| formula | symmetry | case | lab value | theory | remark | result |
|---|---|---|---|---|---|---|
| Hf8HgZn2C6Bi | Pmm2 | - | - | r2SCAN meta-GGA | with most of the surface rearranged | Wulff shape elongation 1.06; equilibrium crystal shape (ECS) flatness 5.85; area fraction of the dominant facet family in the Wulff shape 76 %; Wulff-averaged surface energy 0.67 J m-2; ΔEf (5 nm particle) -0.655 eV atom⁻¹; equilibrium morphology sphericity 0.56 |
| Hg(HF)(OH)F | P21 | - | - | r2SCAN+rVV10 | - | density ρ 6.32 g/cc; energy above the convex hull of competing phases 33 meV/atom; cohesive energy 3.01 eV atom⁻¹ |
| Pm30CdN30S | R-3 | - | - | r2SCAN meta-GGA | - | formation energy -1.64 eV atom⁻¹ |
| Lu7GeNb7WO32 | P2 | - | - | r2SCAN meta-GGA | - | V/N 12.0 Å^3/atom |
| PtSnTe | Pbca | - | - | BEEF-vdW | - | formation energy -0.47 eV atom⁻¹ |
| RbNb2O4 | Amm2 | (010) facet | - | r2SCAN meta-GGA | - | work function 3.55 eV |
| KSr2Ni5Ge5 | P4/nmm | without spin polarization | - | r2SCAN+rVV10 | - | formation energy -0.44 eV atom⁻¹ |
| Ba3PbSn4O12 | R3m | - | - | HSE06 hybrid DFT | - | theoretical band-gap energy 2.64 eV |
| Ta2Os5Ga2 | Cmcm | (191) facet | - | r2SCAN meta-GGA | on (191), next to Ga, Os and Ta | adsorption energy ΔE_ads of N2 dissociated into neighboring fragments, calculated with r2SCAN -0.71 eV |
| Sc12Hf11WN24 | P-6m2 | - | - | r2SCAN meta-GGA | - | net magnetization 0.00 μB per atom |
| Na2Li7As3 | P-3m1 | - | - | HSE06 hybrid DFT | - | theoretical direct band gap 2.62 eV; bandgap calculated with spin–orbit coupling (SOC) 1.65 eV |
| ZnAl2As2Te | Cmc21 | - | - | HSE06 hybrid DFT | - | theoretical band-gap energy 2.34 eV |
| BiTiRuO6 | P312 | - | - | r2SCAN+rVV10 | - | electron DOS mass 3.52 mₑ; hole DOS mass 0.59 mₑ; minimum interband spacing to the next-higher band over near-edge electron states 0.11 eV; electron effective mass in the lightest direction 2.65 mₑ; maximum directional electron effective mass 2.74 mₑ; abs(Ec↑ − Ec↓) 0.00 eV |
| BaPdPtIn2 | P4/nmm | - | - | r2SCAN meta-GGA | - | V/N 24.6 Å^3/atom |
| Zn3MoO6 | P-421m | - | - | HSE06 hybrid DFT | - | theoretical direct band gap 3.27 eV; bandgap calculated with spin–orbit coupling (SOC) 3.19 eV |
| RuTeSe | P213 | - | - | evGW0 from r2SCAN | - | minimum direct band gap (evGW0) 0.67 eV |
| PbSn3Mo4O16 | Pm | - | - | r2SCAN meta-GGA | - | K0 19 GPa |
| WC-type HfS | - | - | - | r2SCAN meta-GGA | - | formation energy -1.69 eV atom⁻¹ |
| Sr6BeTh6F30 | R-3 | - | - | DD-r2SCANH with spin-orbit coupling | - | DD-r2SCANH minimum direct gap minus fundamental gap 0.04 eV |
| Gd7AlTaV7O32 | Fmm2 | (100) facet | - | r2SCAN meta-GGA | - | surface formation energy 0.60 J m-2 |
| Ti6Ta3Pb4C6Sb2 | C2/m | - | - | r2SCAN meta-GGA | - | net magnetization 0.00 μB per atom |
| ThNiSn | F-43m | - | - | HSE06 hybrid DFT | - | theoretical band-gap energy 0.56 eV |
| SiO2 | P6/mmm | - | SiO2 (P3221): volume 12.56 Å³/atom (diffraction) | r2SCAN meta-GGA | - | V/N 15.8 Å^3/atom |
| BSe | Cmc21 | (023) surface | - | r2SCAN+rVV10 | perhaps lowered by a distortion | surface formation energy 0.36 J m-2 |